Calculations on Nb2VIr (space group No. 40) with DFT (r2SCAN) yield a number of 4d electrons per niobium atom in filled states of 4.3, a niobium 4d band centre (filled states only, Fermi level at zero) of -2.55 eV, a number of 3d electrons per vanadium atom in filled states of 3.8, a vanadium 3d band centre (filled states only, Fermi level at zero) of -1.78 eV, a number of 5d electrons per iridium atom in filled states of 7.8 and an iridium 5d band centre (filled states only, Fermi level at zero) of -3.71 eV.

With DFT (r2SCAN), we obtain for AuInSn2 (space group No. 63) an unscreened Drude plasma frequency ħω_p of 6.42 eV, a smallest principal Drude plasma energy ħω_p of 4.88 eV, a first (lowest) plasmon energy of 12.18 eV, a plasmonic quality factor −ε1/ε2 at 633 nm of 1.0, a fraction of incident sunlight absorbed by an opaque specimen of 21 % and a luminous transmittance of a 10 nm thick film of 14 %.

With DFT (r2SCAN), we obtain for LaHfRh2 (space group No. 63) a real part of the relative permittivity at 633 nm of -0.82 and an imaginary dielectric function ε2(633 nm) of 18.

Calculations on La3Fe2Ge2N3 (space group No. 139) with DFT (r2SCAN) yield a saturation magnetic polarisation Js of 0.30 T and a DOS spin polarization at EF of 15 %.

With DFT (r2SCAN), we obtain for Li2SrPuO6 (space group No. 148) a convex hull distance ΔE_hull of 144 meV per atom, an E_coh of 4.87 eV per atom, a volumetric mass density of 5.36 g/cc and a formation energy per atom including spin-orbit coupling of -2.427 eV per atom.

With DFT (r2SCAN), we obtain for Ca2Ru2Ge2C (space group C2/m) (remark: metallic, and in good metals electrons carry most of the heat) a B/G of 1.66, a longitudinal speed of sound of 5.26 km/s, a transverse sound velocity of 3.04 km/s, a mean acoustic wave velocity of 3.38 km/s, a ΘD of 383 K and a κph,min of 0.92 W/(m K).

In the lab, TaSe2 (P63/mmc) shows a plasma energy of 0.746 eV (single crystal, along c, polarised reflectivity). Calculations on TaSe2 (space group C2/m) with r2SCAN+rVV10 yield an unscreened Drude plasma frequency ħω_p of 2.73 eV, a smallest principal Drude plasma energy ħω_p of 1.45 eV, a first (lowest) plasmon energy of 20.94 eV, a plasmonic quality factor −ε1/ε2 at 633 nm of 0.09, a fraction of incident sunlight absorbed by an opaque specimen of 57 % and a luminous transmittance of a 10 nm thick film of 49 %.

With DFT (r2SCAN), we obtain for NiGaSi (space group No. 129) an imaginary part of the dielectric constant due to interband transitions at 0.5 eV of 48, an imaginary part of the dielectric constant due to interband transitions at 0.75 eV of 27, an imaginary part of the dielectric constant due to interband transitions at 1 eV of 12, an imaginary part of the dielectric constant due to interband transitions at 1.25 eV of 7.1, an imaginary part of the dielectric constant due to interband transitions at 1.5 eV of 6.3 and an imaginary part of the dielectric constant due to interband transitions at 2 eV of 6.7.